DFT results

According to PBE, Os3Si (space group Fm-3m, cubic) has a D_calc of 17.56 g/cc, an average nearest-neighbour interatomic distance of 2.639 angstrom, a cell parameter a of 6.095 angstrom and a mean Os-site bond distance (CN = 8) of 2.639 angstrom.

At the PBE level, γ-MgH2 (space group Pbcn) (+1% biaxial strain in the (001) plane) shows an average volume per atom of 10.2 Å³/atom. When unstrained MgH2 (P42/mnm) is measured, the volume is 10.27 Å³/atom (diffraction).

According to SCAN, Ta3GeS4O (space group P-6m2, hexagonal) (remark: doubtful: it includes the strain energy of another functional's geometry) has a ΔHf of -0.48 eV/atom.

At the r²SCAN level, LiAu2P2 (space group I4/mmm, tetragonal) shows a ΔHf of -0.12 eV/atom.

At the PBEsol level, ZrN (zirconium mononitride) (space group Fm-3m, cubic) (external pressure of 10 GPa) shows a cell parameter a of 4.502 angstrom, a D_calc of 7.661 g/cc and an average nearest-neighbour interatomic distance of 2.251 angstrom. In the lab, ZrN (Fm-3m) at ambient pressure shows a density of 7.29 g/cm³. In the lab, ZrN (NaCl type, Fm-3m) at ambient pressure shows a = 4.58 Å.

According to PET-OMat-S (machine-learned potential), a sheet of In2Te3 (diindium tritelluride) (remark: without LO-TO splitting) has a highest Γ-point phonon frequency of 150 cm⁻¹.

At the PW91 level, AuS (space group Fm-3m) shows an average volume per atom of 18.5 Å³/atom.

At the PBE level, TiHfCN (space group P4/mmm, tetragonal) (ε_biax = +1% in the (001) plane) (remark: without LO-TO splitting) shows a highest Γ-point phonon frequency of 581 cm⁻¹.

At the HSE06@PBE level, ordered Mg0.25Zn0.75O (space group P3m1, trigonal) (ε_biax = -0.5% in the (0001) plane) shows a theoretical E_gap of 2.88 eV. As measured, Mg0.25Zn0.75O (alloy, wurtzite, P63mc) has a band gap of 3.8 eV (film, 300 K, optical absorption).

At the LDA (VWN) level, Ti3CN2 (space group Cmcm, orthorhombic) shows a DOS near EF (about ±0.4 eV) of 0.357 states/eV per atom.

According to RPBE, cementite (iron carbide) (space group Pnma, orthorhombic) (uniaxial [001] strain of -2%) has a DOS near EF (about ±0.4 eV) of 0.820 states/eV per atom, an electron spin polarization in an energy window around EF of -23.59 % and a max. atomic spin moment ms of 2.032 μB.

According to PBEsol, ordered CoNi3Si1.5Ge0.5 (space group P3m1, trigonal) (external pressure of 15 GPa) has a theoretical E_gap of 0.00 eV.

At the PET-OMAD-S (machine-learned potential) level, ordered In0.75Ga0.25Sb0.75As0.25 (space group Amm2, orthorhombic) shows an average volume per atom of 31.5 Å³/atom.

At the PBE level, YIn2GaO6 (space group R3, rhombohedral) (lattice fixed to that of ScIn2GaO6) shows an average nearest-neighbour interatomic distance of 2.046 angstrom and a mean Y-site bond distance (CN = 6) of 2.269 angstrom.

At the WC level, KAlRu2O6 (space group Imm2) (+1% biaxial strain in the (001) plane, other dimensions held) (remark: doubtful: the average over energy may be far from the value at the Fermi level itself, and can even change the other way) shows a DOS near EF (about ±0.2 eV) of 0.614 states/eV per atom.

According to PBEsol, Ga2AlP3 (space group I-4m2, tetragonal) (uniaxial [100] strain of +0.5%) has an average volume per atom of 20.3 Å³/atom.

According to LDA, α-Ti (space group P63/mmc) (-2.4% biaxial strain in the (0001) plane) has a DOS near EF (about ±0.2 eV) of 1.056 states/eV per atom, an avg. Fermi velocity vF of 2.744 10⁵ m/s, a strain energy per atom of 13.74 meV atom⁻¹ and a mean biaxial stress (tension positive) of -4.886 GPa.

According to PBEsol, Ba2PbGeF12 (space group C2/m) (-4.5% uniaxial strain along [010]) has a cell parameter a of 6.614 angstrom, a b-axis lattice constant of 7.125 angstrom, a c of 10.34 angstrom, a D_calc of 5.493 g/cc, an average nearest-neighbour interatomic distance of 2.038 angstrom and a minimum first-shell coordination distance d_min of Ge of 1.812 angstrom.

At the PBEsol level, 27R-silicon carbide (uniaxial [11-20] strain of -0.8%) shows a directionally averaged hole effective mass (harmonic mean) of 0.707 m_e, a strain energy per atom of 1.028 meV atom⁻¹ and a σ (uniaxial, tension positive) of -3.804 GPa. As measured, unstrained SiC (6H, P63mc) has a hole mass of 1 m_e (single overall value).

According to HSE06@PBE, HgBiAlTe4 (space group I-4, tetragonal) has a theoretical lowest direct band-gap energy E_dir of 1.303 eV.

At the optB88-vdW level, VW3 (space group Cmmm, orthorhombic) (ε_biax = +2.4% in the (010) plane) shows a DOS near EF (about ±0.2 eV) of 0.498 states/eV per atom, an avg. Fermi velocity vF of 5.931 10⁵ m/s, a strain energy per atom of 21.53 meV atom⁻¹ and a mean biaxial stress (tension positive) of 9.195 GPa.

At the PBE level, Ag2NiSn (space group Pmmn) shows an average volume per atom of 17.1 Å³/atom.

At the SevenNet-0 (machine-learned potential) level, ordered Sr0.5Ca0.5NbO3 (space group P4/mmm, tetragonal) shows an average volume per atom of 13.5 Å³/atom.

At the PBEsol level, ZnSe (zinc(II) selenide) (remark: doubtful) shows a relative permittivity εr (electronic contribution, averaged over directions) of 7.474 and a direction-averaged n(0) of 2.734. Experimentally, it has an electronic permittivity of 5.9 (cubic) and a refractive index of 2.6 (cubic, single crystal, at 633 nm).

According to HSE06@PBE, Ca4PI5 (space group I4/mmm, tetragonal) has a theoretical lowest direct band-gap energy E_dir of 2.994 eV.

At the TPSS level, wurtzite InSb (space group P63mc) (+1% biaxial strain in the (0001) plane) shows a strain energy per atom of 1.633 meV atom⁻¹ and a mean biaxial stress (tension positive) of 0.800 GPa.

At the PBE level, In3AlN2P2 (space group P3m1) shows a theoretical E_gap of 0.00 eV.

At the rigid-ion Morse (force field) level, ordered BaZr0.5Ti0.5O3 (space group Amm2, orthorhombic) (remark: doubtful) shows an average volume per atom of 13.9 Å³/atom.

At the PBE level, a sheet of MoS2 (molybdenum disulphide) shows an electron effective mass m* of 0.45 m_e.

According to MACE-MPA-0 (machine-learned potential), Sn3N4 (space group I-43d) has an isotropic shear modulus μ (Hill approximation) of 39.65 GPa, a Hill-averaged Young's modulus of 106.3 GPa, an energy per atom referenced to the P31c structure of 21.14 meV atom⁻¹, a Poisson's ratio (Hill) of 0.341 and an estimated Vickers hardness (empirical correlation) of 5.987 GPa. When Sn3N4 (Fd-3m) is measured, the Vickers hardness is 11 GPa (load 1 N). When Sn3N4 (γ, spinel, Fd-3m) is measured, the shear modulus is 64 GPa (nanoindentation).

At the PBE level, In3GaO6 (space group R-3) shows an average volume per atom of 12.3 Å³/atom.

According to SevenNet-0 (machine-learned potential), Fe3Co2Pd2 (space group R3m, rhombohedral) (-3.6% [0001] uniaxial strain, lateral dimensions fixed) has a strain energy per atom of 17.74 meV atom⁻¹ and a σ (uniaxial, tension positive) of -11.83 GPa.